Calculated properties

formula; symmetry; system; functional; remark; result; measured
YNi2Si2; I4/mmm; -2% biaxial strain in the (110) plane; r2SCAN+SOC; -; V/N 14 Å³ per atom; unstrained YNi2Si2 (I4/mmm): volume 14.97 Å³/atom (diffraction)
Ta3In; P4/mmm; +2.4% biaxial strain in the (100) plane; DFT-PBEsol; -; "average DOS within approximately ±0.2 eV of the Fermi level 0.569 states/eV per atom; ⟨vF⟩ 3.572 10⁵ m/s; strain energy Es 14.23 meV atom⁻¹; mean in-plane stress (negative in compression) 5.071 GPa"; -
AuAgSb4; P2/m; -; optB86b-vdW; -; average DOS within approximately ±0.2 eV of the Fermi level 0.541 states/eV per atom; -
Y2Ir2Cu; Immm; -; DFT-r2SCAN; without LO-TO splitting; highest-frequency Γ mode without LO–TO splitting 207 cm^-1; -
HfTe; I41md; +4.5% shear strain between [110] and [001]; DFT (LDA); -; theoretical bandgap 0.0 eV; -
Ce4Mn4SiGe3; I4mm; at 5 GPa; DFT-PBEsol; -; lowest zone-center optical phonon frequency (negative if imaginary) 68.03 cm^-1; -
BaY2O4; Cmcm; -; MACE-MPA-0 (machine-learned potential); -; V/N 16 Å³ per atom; -
γ-GeSe; P63mc; -; r2SCAN+rVV10; without LO-TO splitting; highest-frequency Γ mode without LO–TO splitting 259 cm^-1; highest zone-centre phonon 269 cm⁻¹ (gamma, hexagonal layered, Raman spectroscopy)
GdMoN3; Cmcm; -; DFT-r2SCAN; -; formation enthalpy -1.1 eV atom⁻¹; -
ZrMo3N2; Amm2; -; HISS; -; theoretical bandgap 0.0 eV; -
SrSiNb2O8; C2/m; -; DFT-PBEsol; -; V/N 14 Å³ per atom; -
BaAu2O2; I41/amd; -; SCAN+rVV10; -; formation enthalpy -1.4 eV atom⁻¹; -
HfTi4S3Se7; P3m1; -; DFT-r2SCAN; -; average DOS within approximately ±0.4 eV of the Fermi level 0.284 states/eV per atom; -
KGeO6I; P312; +2.4% uniaxial strain along [1-100], other dimensions held; r2SCAN+D3(BJ); -; theoretical bandgap 3.3 eV; -
Ga5P3As2; Imm2; -; DFT-PBEsol; -; bulk elastic modulus 78 GPa; -
BaCdOPo; P63mc; -; DFT-PBEsol; -; V/N 29 Å³ per atom; -
ordered Ga0.5Al0.5N; P3m1; at 3 GPa; DFT-PBEsol; -; V/N 11 Å³ per atom; -
Ti2InN; R-3m; -; DFT-r2SCAN; -; "ρ 6.501 g cm⁻³; mean nearest-neighbour (NN) spacing 2.317 Å; a-axis lattice constant 3.067 Å; c-axis lattice parameter 21.12 Å; minimum In–neighbor distance d_min 2.985 Å"; Ti2InN (P63/mmc): density 6.54 g/cm³ (theoretical density from lattice parameters)
ordered Al1.5In0.5S3; Cm; +3% biaxial strain in the (001) plane, other dimensions held; DFT-PBEsol; -; "lowest zone-center optical phonon frequency (negative if imaginary) 63.32 cm^-1; mean high-frequency relative permittivity 4.394; mean long-wavelength refractive index 2.096"; -
YCuOSe; P4/nmm; -; DFT-PBEsol; -; bulk elastic modulus 93 GPa; -
CaPbTi2O6; Amm2; -; DFT-r2SCAN; doubtful: two programs disagree under PBEsol; c-axis lattice parameter 8.894 Å; -
Sc2GaAlN4; I-4; -; DFT-PBEsol; -; electron effective mass m* 1.65 m0; -
PdSe2; P21/c; -1% biaxial strain in the (001) plane; rVV10; -; lowest zone-center optical phonon frequency (negative if imaginary) 65.75 cm^-1; -
LaSn2; P-3m1; -; DFT-r2SCAN; -; "average DOS within approximately ±0.2 eV of the Fermi level 0.702 states/eV per atom; ⟨vF⟩ 5.407 10⁵ m/s; directionally averaged bare plasma frequency 4.874 eV; Drude plasma frequency for light polarized in the basal plane 5.408 eV; Drude plasma energy ħω_p along the c axis 3.575 eV; orientation-averaged ρλ product 14.23 10⁻¹⁶ Ω m²"; -